compound, space group, case, experimental value, theory, remark, result
Ag3PS4, "Pmn21, no. 31", (001)-plane biaxial strain: +1.5%, -, DFT-r2SCAN, without LO-TO splitting, highest Γ-point phonon frequency 528 cm^-1
SrAuSn, P4/nmm, -, -, SevenNet-l3i5 (machine-learned potential), -, enthalpy of formation -0.67 eV atom⁻¹
Zn2Hg4Se5Te, "P3m1, no. 156", -, -, PET-MAD-S 1.6 (machine-learned potential), without LO-TO splitting, highest Γ-point phonon frequency 219 cm^-1
Ag2CdSnS4, Pm, -, Ag2CdSnS4 (phase not stated): formation enthalpy = -383.3 kJ/mol (298 K), DFT (LDA), -, enthalpy of formation -0.35 eV atom⁻¹
LiBeBi, "P63mc, no. 186", -, -, PET-OMAD-S+D3(BJ) (machine-learned potential), -, modulus of rigidity (Hill average) 44.59 GPa; VRH-averaged elastic modulus E 106.0 GPa; elastic stiffness coefficient c11 122.2 GPa; elastic stiffness coefficient c12 36.39 GPa; elastic stiffness coefficient c13 18.28 GPa; elastic stiffness coefficient c33 121.9 GPa
CrB2, "R-3m, no. 166", -, "CrB2 (C32, hexagonal, P6/mmm): formation enthalpy = -31 kcal/mol", vdW-DF-cx, doubtful: it includes the strain energy of another functional's geometry, enthalpy of formation -0.44 eV atom⁻¹
TaNi6Tl, "P4/mmm, no. 123", -, -, DFT-PBEsol, without LO-TO splitting, highest Γ-point phonon frequency 257 cm^-1
ScAuAg, I4mm, +1% uniaxial strain along [110], -, DFT-HSE06, -, computed E_gap 0.00 eV
ZnAl2Se4, "I-42m, no. 121", (110)-plane biaxial strain: -1%, "unstrained ZnAl2Se4 (I-4): band gap = 3.52 eV (13 K, optical energy gap)", DFT-HSE06, -, computed direct band gap 3.024 eV; strain energy E_s 1.580 meV/atom; mean in-plane stress (negative in compression) -1.067 GPa
CaScB4, "P6/mmm, no. 191", -, -, DFT-r2SCAN, -, atomic volume 11.1 Å^3/atom
Ga2Se2Te, I41md, -, -, DFT-r2SCAN, -, "wavenumber of the lowest-lying optical phonon at the Brillouin zone centre (negative if imaginary) 45.00 cm^-1; average high-frequency dielectric constant 6.249; n_avg (long-wavelength limit, mean over directions) 2.500; Δn (n_e − n_o) -0.095"
ordered Sc2TiMg0.5Zn0.5N, "I4/mmm, no. 139", -, -, r²SCAN+rVV10, -, enthalpy of formation -0.97 eV atom⁻¹